Crystal	Symmetry	Case	Functional	Remark	Calculated bandgap energy [eV]	measured
Ta3WTi2C6	P-3m1	under uniaxial strain of +1% in the [11-20] direction	vdW-DF3-opt1	-	0.00	-
Pb3CdSnTe5	R3m	-	HSE	-	0.74	-
C6H22N2O6P2	P21/c	-	GW (G0W0 from r2SCAN)	-	9.38	-
Mo2GaC MAX phase	P63/mmc	under +6.75% shear between [1-100] and [11-20]	LDA	-	0.00	unstrained Mo2GaC (MAX phase, P63/mmc): band gap = 0 eV (a metal, no gap)
Ti5MoRu4	P4/mmm	under +4.5% shear between [001] and [110]	AM05	-	0.00	-
rock salt HgS	Fm-3m	-	HSE06+D3(BJ)	-	0.00	HgS (P3121): band gap = 2.1 eV (red form)
Hf2Ni2GaBi	P-4m2	on the lattice of Hf2Pt2GaBi	QSGW	-	0.27	-
AsSe2	R-3m	-	LDA	-	0.00	-
TaMoSi	Pnma	-	SCAN	-	0.00	-
Cd3STe2	Imm2	-	HSE	-	1.14	-
CrCoGe	P63/mmc	-	WC	-	0.00	-
Au2N2C2SO	Pm	on the lattice of Ag2N2C2SO	HSE06+D3(BJ)	-	2.84	-
Ca2RhPt3	R-3m	-	LDA	-	0.00	-
GaS2	P-1	-	rev-vdW-DF2	-	0.98	-
CoPdNi3	Imm2	under uniaxial strain of +2.4% in the [001] direction	r2SCAN-L	-	0.00	-
BaCaPb	Pnma	at 4 GPa	GGA-PBEsol	doubtful: the gap is so narrow that the bands may be crossed or inverted	0.12	-
Al4B2As5Sb	P3m1	-	LDA	-	0.00	-
TaTcIrGa	P42/mmc	at the lattice parameters of TaTcIrAl	HSE	-	0.00	-
Mg3Cd4Se7	R3m	-	HLE16	-	2.18	-
TiPt2Se3Te3	P3m1	-	OFR2	-	0.00	-
Rh4Cu2In2BC	I4/mmm	+4.5% shear strain between [110] and [001]	HSE	-	0.00	-
In4Ge3	R-3m	-	GGA-PBEsol	-	0.00	-
Al4ZrTi2O12	R-3	under uniaxial strain of -3% in the [11-20] direction	HSE	-	4.81	-
In2AlGa2P4As	Cm	+2.4% uniaxial strain along [100]	GGA-PBEsol	-	0.91	-
NbCo	Pmma	-	HISS	-	0.00	-
Pb2Ta2O7	Fd-3m	at the lattice parameters of Ca2Ta2O7	HSE	-	2.33	-
schneiderhöhnite (Fe4As5O13)	-	-	HISS	not the ground state	2.87	-
HfO2	Pa-3	-	evGW@r2SCAN	-	6.06	HfO2 (phase not stated): band gap = 5.8 eV (approximate)
α-CuGaO2	-	-	SOGGA11	-	0.88	band gap = 2.55 eV (powder, optical absorption)
Nb4Au3	P6/mmm	-	HSE	-	0.00	-
CrRu8	I4/mmm	-	HSE03	-	0.00	-
Cu2CoHfSe4	I-42m	-	vdW-DF-cx	-	0.00	-